DFT results

According to r2SCAN, W2InC (P63/mmc) has a volume of 14.4 Å³ per atom.
At the r2SCAN+rVV10 level, CrCs2I4 (#2) shows a volume of 42.1 Å³ per atom.
At the r2SCAN level, AlIr2Fe2 (#139) shows a volume of 13.2 Å³ per atom.
According to r2SCAN+rVV10, gadolinium dichloride (#194) has a volume of 26.0 Å³ per atom.
According to rev-vdW-DF2, PtSe2Br6 (#2) has a volume of 30.8 Å³ per atom.
At the PBE level, TlNd3 (#221) shows a volume of 31.3 Å³ per atom. In the lab, it shows a volume of 29.81 Å³/atom (diffraction).
At the r2SCAN level, TiYB4 (#65) shows a volume of 10.6 Å³ per atom.
At the r2SCAN level, K2Pt2In (Immm) shows a volume of 26.5 Å³ per atom.
At the r2SCAN level, PtYGe (#194) shows a volume of 19.9 Å³ per atom.
According to PBE, Dy3Tl5 (Cmcm) has a volume of 27.2 Å³ per atom.
At the r2SCAN+U level, CrBaSi4O10 (#130) shows a volume of 14.4 Å³ per atom. Measurements on it find a volume of 14.23 Å³/atom (diffraction).
According to r2SCAN, ScLiCl3 (#15) has a volume of 21.1 Å³ per atom.
At the r2SCAN+U level, NiAgCs2F6 (#139) shows a volume of 16.4 Å³ per atom.
According to PBE, Rh2CoTe4 (#12) (spin polarization neglected) has a volume of 21.4 Å³ per atom.
At the r2SCANh level, zinc thioaluminate (#7) shows a volume of 21.0 Å³ per atom. In the lab, ZnAl2S4 (Fd-3m) shows a volume of 17.88 Å³/atom (diffraction).
At the r2SCAN+rVV10 level, Bi2Au3K3 (#166) shows a volume of 30.0 Å³ per atom.
At the r2SCAN+U level, CrCoAg2O4 (#164) shows a volume of 11.4 Å³ per atom.
According to r2SCAN+rVV10, chromium tritelluride (#148) has a volume of 27.1 Å³ per atom.
According to r2SCAN+rVV10, Cs2SbBr2Cl4 (P4/mmm) has a volume of 32.0 Å³ per atom.
According to HSE06, ZrZnAc2O6 (#148) has a volume of 13.8 Å³ per atom.
According to r2SCAN, Pd2KRbF6 (#225) has a volume of 15.7 Å³ per atom.
At the r2SCAN level, Sn4Rh (#142) shows a volume of 23.2 Å³ per atom.
According to r2SCAN+rVV10, chalcopyrite copper gallium diselenide has a volume of 21.5 Å³ per atom. Experimentally, it has a volume of 21.76 Å³/atom (293 K, diffraction).
According to r2SCAN0, potassium fluoride (#225) has a volume of 18.6 Å³ per atom. In experiments on it, the volume is 19.11 Å³/atom (diffraction).